First-principles data

| crystal | space group | system | theory | remark | result | expt. |
|---|---|---|---|---|---|---|
| rhombohedral TeO3 | R-3c | - | r2SCAN | - | lattice parameter a 4.936 Å; c-axis lattice parameter 13.06 Å; crystal density 6.349 g/cm3; average nearest-neighbor distance 1.914 Å; Te–neighbour distance averaged over the 6 closest atoms 1.914 Å | a = 4.901, c = 13.03 Å (powder X-ray diffraction), density 5.08 g/cm³ (288 to 298 K) |
| tetragonal CoS | P4/nmm | - | r2SCAN+D3(BJ) | - | lattice parameter a 3.605 Å; c-axis lattice parameter 4.810 Å; crystal density 4.834 g/cm3; average nearest-neighbor distance 2.155 Å; Co–neighbour distance averaged over the 4 closest atoms 2.155 Å | CoS (P63/mmc): density 5.95 g/cm³ |
| InGaSe2 | P3m1 | +4.5% shear strain between [11-20] and [0001] | BEEF-vdW | without LO-TO splitting | highest optical phonon frequency at Γ 253 cm⁻¹ | - |
| tetragonal SnNbTi2 | P4/mmm | - | r2SCAN | - | ρab (phonon-limited, 300 K) 29.82 μΩ cm; 300 K lattice-scattering resistivity along c 35.48 μΩ cm; electron-phonon coupling constant λ 0.402; electron mean free path at 300 K 4.375 nm | - |